With vdW-DF-C09, we obtain for CuHg2InSe4 [I-4] an atomic volume of 27.1 Å³/atom.
Calculations on ordered Hf0.5Zr0.5Al2 [F-43m, no. 216] with DFT-HSE06 yield an atomic volume of 17.4 Å³/atom.
With MACE-MPA-0 (machine-learned potential), we obtain for SiTeY2 [I41/amd, no. 141] an atomic volume of 27.6 Å³/atom.
As measured, MgPt3 (P4/mmm) has a volume of 14.00 Å³/atom (diffraction). Calculations on L12 MgPt3 with r²SCAN-L yield an atomic volume of 15.5 Å³/atom.
Calculations on Al5As2Ga2Sb5 [R3m, no. 160] (uniaxial strain ε = -1.2% along [0001]) with DFT-HSE06 yield an atomic volume of 27.2 Å³/atom.
Measurements on InAs (F-43m) find a volume of 27.79 Å³/atom (diffraction). With PET-OMAD-S (machine-learned potential), we obtain for InAs [P42/mnm] an atomic volume of 29.9 Å³/atom.
Calculations on Ba4BiTe2Br [I4/mmm] with PET-OMat-S (machine-learned potential) yield an atomic volume of 44.4 Å³/atom.
With DFT-r2SCAN, we obtain for Ta2Ru2PtCo3 [C2/m] an atomic volume of 13.4 Å³/atom.
Calculations on AgPd7 [Fm-3m, no. 225] with r²SCAN-L yield an atomic volume of 15.5 Å³/atom.
With SG4, we obtain for La5O12Sc2Y [P1, no. 1] an atomic volume of 15.7 Å³/atom.
Experiment gives unstrained GaS (P63/mmc) a volume of 21.57 Å³/atom (diffraction). Calculations on gallium(II) sulfide (GaS) [R3m, no. 160] (+3% (0001) biaxial strain) with DFT (LDA) yield an atomic volume of 21.5 Å³/atom.
As measured, unstrained AgAuCl4 (C2/c) has a volume of 24.88 Å³/atom (diffraction). With r²SCAN+D3(BJ)-ATM+SOC, we obtain for silver tetrachloroaurate (AgAuCl4) [C2/c, no. 15] (+2% (001) biaxial strain) an atomic volume of 24.9 Å³/atom.
Calculations on Au2MgSc [Fm-3m, no. 225] with DFT (LDA) yield an atomic volume of 17.5 Å³/atom.
Calculations on AlBN2 [P-4m2, no. 115] (at p = 5 GPa) with LAK yield an atomic volume of 8.0 Å³/atom.
With HSE12s+SOC, we obtain for dihafnium sulfide (Hf2S) [P63/mmc, no. 194] (-2.4% (10-10) biaxial strain) an atomic volume of 18.8 Å³/atom.
With PET-OMAD-S (machine-learned potential), we obtain for ClHfS2Tl [P21/m, no. 11] an atomic volume of 25.5 Å³/atom.
With DFT-r2SCAN, we obtain for BaGa2O4 [Ama2] an atomic volume of 15.8 Å³/atom.
When AgVO3 (C2/c) is measured, the volume is 14.08 Å³/atom (diffraction). Calculations on silver metavanadate (AgVO3) [R-3c, no. 167] with CHGNet 0.3.0 (machine-learned potential) yield an atomic volume of 10.9 Å³/atom.
Calculations on Hf2NPd [R-3m, no. 166] with r²SCAN+rVV10 yield an atomic volume of 15.0 Å³/atom.
With MACE-MPA-0+D3(BJ) (machine-learned potential), we obtain for CaIn2TiO6 [R3] (at 9 GPa) an atomic volume of 12.0 Å³/atom.
In experiments on unstrained MnNi3 (Pm-3m), the volume is 11.60 Å³/atom (diffraction). With DFT-r2SCAN, we obtain for L12 MnNi3 [Pm-3m] (+0.8% biaxial strain in the (001) plane) an atomic volume of 11.2 Å³/atom.
Measurements on SiC (P3m1) find a volume of 10.34 Å³/atom (diffraction). With Tersoff (force field), we obtain for 15R-silicon carbide an atomic volume of 10.1 Å³/atom.
Calculations on ordered Ge0.25Si0.75 [I-42d, no. 122] (uniaxial strain ε = -3% along [100]) with DFT-r2SCAN yield an atomic volume of 20.4 Å³/atom.
With DFT-HSE06, we obtain for Ba4AsP11 [P1] an atomic volume of 25.6 Å³/atom.